- C<sub>2</sub>Li<sub>3</sub>Si in Imm2, #44: DFT-PBEsol (remark: doubtful: it includes the strain energy of another functional's geometry) formation energy 0.37 eV/atom
- PbVO3 in P4mm, spins ferromagnetic: DFT (LDA) calculated band gap 0.00 eV
- Pt3S2Se4 in C2/m: optB88-vdW (remark: doubtful: it relaxed to a cell whose proportions differ from the given one's by over 8%) shear modulus (Hill average) 30.86 GPa, Young's modulus (Hill average) 75.95 GPa, Poisson's ratio (Hill average) 0.231, longitudinal speed of sound in a polycrystal 3.228 km/s, transverse speed of sound in a polycrystal 1.910 km/s, elastic Debye temperature 228.1 K
- InO<sub>3</sub>Sc in P6<sub>3</sub>/mmc, #194: DFT-PBE (remark: doubtful) hole mass (harmonic mean over directions) 0.671 m_e
- Bi<sub>2</sub>O<sub>7</sub>Pb<sub>2</sub> in Fd-3m, #227: DFT (r2SCAN) density 9.117 g/cm³, mean distance to the nearest neighbour 2.207 Å, lattice constant a 11.12 Å, mean distance from the Bi site to its 6 nearest neighbours 2.132 Å
- R8 Ge: GFN1-xTB (tight binding) calculated band gap 0.00 eV
- AgAu<sub>2</sub>Pb in P-6m2, #187, pressurized to 0.5 GPa: DFT (LDA) volume 21.6 Å³/atom
- InO<sub>4</sub>Ta in Cmmm, #65, under biaxial strain of -2% in the (100) plane: DFT-PBE lattice constant a 6.887 Å, lattice constant b 6.955 Å, lattice constant c 3.102 Å, density 8.040 g/cm³, mean distance to the nearest neighbour 2.013 Å, shortest distance from In to its first shell of neighbours 2.136 Å
- Al<sub>5</sub>BIn<sub>2</sub>N<sub>8</sub> in P3m1, #156, pressurized to 3 GPa: DFT-PBE lattice constant a 3.159 Å, lattice constant c 20.66 Å, density 4.534 g/cm³, mean distance to the nearest neighbour 1.854 Å, shortest distance from N to its first shell of neighbours 1.492 Å, longest distance from N to its first shell of neighbours 2.072 Å
- ZrHf2Nb in Pmm2: DFT-PBE density 10.44 g/cm³, mean distance to the nearest neighbour 2.996 Å, lattice constant a 3.051 Å, lattice constant b 5.059 Å, lattice constant c 5.578 Å, mean distance from the Zr site to its 12 nearest neighbours 3.134 Å
- Cu<sub>2</sub>H<sub>2</sub>Pd in I4/mmm, #139: SevenNet-0 (machine-learned potential) lowest optical phonon at the zone centre (negative if imaginary) 115.9 cm⁻¹
- Ge2SSe, sheet, +4% biaxial strain in its plane: r2SCAN+rVV10 electron affinity 3.55 eV
- zinc blende BrLi: DFT-PBEsol volume 24.5 Å³/atom; vs experiment: BrLi (Fm-3m): volume = 20.81 Å³/atom (diffraction)
- B2 ErZn: revPBE (remark: doubtful) density of states within about 0.2 eV of the Fermi level 7.957 states/eV per atom, mean Fermi velocity 0.481 10⁵ m/s, spin polarisation near the Fermi level -92.36 %
- Al<sub>4</sub>CoNi<sub>2</sub>Ru in R-3m, #166, under biaxial strain of +1.6% in the (0001) plane: revPBE calculated band gap 0.00 eV
- Zn2SbI in P3m1: DFT (LDA) (remark: without LO-TO splitting) highest zone-center phonon frequency 225 cm-1
- SrAl2ZrO6 in R32: SCAN (remark: doubtful: it includes the strain energy of another functional's geometry) formation energy -3.39 eV/atom
- BiCsF<sub>4</sub> in R-3m, #166: DFT (r2SCAN) lattice constant a 4.194 Å, lattice constant c 23.40 Å, density 5.840 g/cm³, mean distance to the nearest neighbour 2.429 Å, shortest distance from Cs to its first shell of neighbours 2.937 Å, longest distance from Cs to its first shell of neighbours 2.937 Å
- Gd<sub>2</sub>MgO<sub>6</sub>Pt in P2<sub>1</sub>/c, #14: PBE+U net magnetic moment 1.40 μB/atom
- Ni4Cu3In7 in P3m1, at 20 GPa: DFT-PBE (remark: doubtful) volume 15.6 Å³/atom
- GeBiGa3Te7 in P3m1, +0.75% biaxial strain in the (0001) plane: r2SCAN+rVV10 (remark: doubtful: the average over energy may be far from the value at the Fermi level itself, and can even change the other way) density of states within about 0.4 eV of the Fermi level 0.292 states/eV per atom
- Al<sub>3</sub>GaO<sub>6</sub> in R3, #146, under biaxial strain of -1.2% in the (0001) plane: HSE06@PBE calculated band gap 6.54 eV; vs experiment: Al3GaO6 (alloy, R-3c): band gap = 7.88 eV (film, XPS energy-loss onset)
- As<sub>3</sub>BIn<sub>2</sub> in P3m1, #156: DFT-PBE volume 24.3 Å³/atom
- NbVN2 in Pmm2, +1.6% biaxial strain in the (001) plane, other dimensions held: DFT-PBE (remark: without LO-TO splitting) highest zone-center phonon frequency 593 cm-1
- InSe, freestanding sheet: DFT-PBE electron affinity 4.58 eV
- Ge<sub>2</sub>SSe<sub>3</sub>, freestanding sheet, constrained to the Sn<sub>2</sub>Se<sub>3</sub>S lattice: DFT-PBE calculated band gap 0.23 eV
- Ru2Co3AgAl6 in P-3m1: DFT-PBEsol (remark: doubtful: it includes the strain energy of another functional's geometry) formation energy -0.48 eV/atom
- NbO<sub>4</sub>Ta in P2<sub>1</sub>/c, #14: MACE-MPA-0 (machine-learned potential) formation energy -2.69 eV/atom
- Te<sub>4</sub>TiZr in P2/m, #10, pressurized to 4 GPa: DFT (LDA) volume 24.6 Å³/atom
- Mg<sub>2</sub>SSe in R3m, #160: DFT-PBEsol hole mass (harmonic mean over directions) 0.565 m_e
- Ca<sub>6</sub>CoO<sub>12</sub>PdTi<sub>2</sub> in R32, #155: DFT-PBE (remark: doubtful: it includes the strain energy of another functional's geometry) formation energy -2.69 eV/atom
- AuBe5-type Cu<sub>5</sub>Lu, under biaxial strain of -1% in the (001) plane: DFT-PBEsol volume 13.5 Å³/atom